Simulation summary

Task: estimate the LDA result for Na2K2SSe (space group P4mm).
Answer: calculated electronic band gap 1.33 eV

Q: What does LDA give for ZnRu3 (space group I4/mmm)?
A: The calculated electronic band gap is 0.00 eV.

Q: What does r²SCAN+D4 give for digallium pentatelluride (Ga2Te5) (space group I4/m) (+2.4% strain along [001], no Poisson relaxation)?
A: The calculated electronic band gap is 1.29 eV.
When Ga2Te5 (I4/m) is measured, the smallest direct gap is 1.36 eV (film, optical absorption corrected for scattering).

Q: What does HSE06 give for CuKCs4O2Te (space group P4/mmm)?
A: The calculated electronic band gap is 2.00 eV.

Task: estimate the SCAN0 result for FeRuTiGe (space group F-43m).
Answer: calculated electronic band gap 2.37 eV

Q: What does MS-PBEl give for titanium monosilicide (TiSi) (space group P21/m)?
A: The calculated electronic band gap is 0.00 eV.
When TiSi (Pnma) is measured, the band gap is 0 eV (metallic, no gap).

Task: estimate the TPSS result for AlGaHfTi (space group Pmmm) (in the TiNbGaAl lattice).
Answer: calculated electronic band gap 0.00 eV

Task: estimate the PBEsol result for AgLiCdO2 (space group C2/m).
Answer: calculated electronic band gap 0.00 eV

Q: What does PBEsol give for SnSc4N2Se (space group P-6m2)?
A: The calculated electronic band gap is 0.00 eV.

Q: What does revM06 give for ThSF2 (space group Pmmn)?
A: The calculated electronic band gap is 5.88 eV.

Task: estimate the HSE06 result for Ru2VSi (space group Fm-3m) (pressure: 2.5 GPa) (remark: not the ground state).
Answer: calculated electronic band gap 0.00 eV

Q: What does HSE06 give for W4NbZr (space group F-43m)?
A: The calculated electronic band gap is 0.00 eV.

Task: estimate the WC result for RbAg2PS4 (space group I-42m).
Answer: calculated electronic band gap 1.02 eV

Task: estimate the r2SCAN result for Sn4Pb2TeSe5 (space group C2) (remark: doubtful: the gap is so narrow that the bands may be crossed or inverted).
Answer: calculated electronic band gap 0.06 eV

Task: estimate the DD-RSH-CAM result for AlInB2N4 (space group I-42m).
Answer: calculated electronic band gap 4.62 eV

Task: estimate the HSE06+D3(BJ) result for LaHI2 (space group P63/mmc).
Answer: calculated electronic band gap 3.89 eV

Task: estimate the r²SCAN+D3(BJ) result for Se5S3 (space group P1) (at 8 GPa).
Answer: calculated electronic band gap 0.81 eV

Task: estimate the HSE06 result for Ti2VGe6 (space group C222).
Answer: calculated electronic band gap 0.00 eV

Task: estimate the HSE06 result for YZr3 (space group P4/mmm).
Answer: calculated electronic band gap 0.00 eV

Task: estimate the evGW0@PBEsol result for TlCa2IO6 (space group R3).
Answer: calculated electronic band gap 4.62 eV

Q: What does HSE06 give for Pb3HgSe3Te (space group R3m) (pressure: 4 GPa)?
A: The calculated electronic band gap is 0.46 eV.

Task: estimate the HSE06 result for HfPdNi (space group I4mm).
Answer: calculated electronic band gap 0.00 eV

Task: estimate the r²SCAN+rVV10 result for TaMgF6 (space group Fm-3m).
Answer: calculated electronic band gap 0.00 eV

Task: estimate the r2SCAN result for titanium(III) nitride (TiN) ((111)-plane biaxial strain: -1%).
Answer: calculated electronic band gap 0.00 eV
Experiment gives unstrained TiN (rock-salt (B1), Fm-3m) a band gap of 0 eV (a metal, no gap).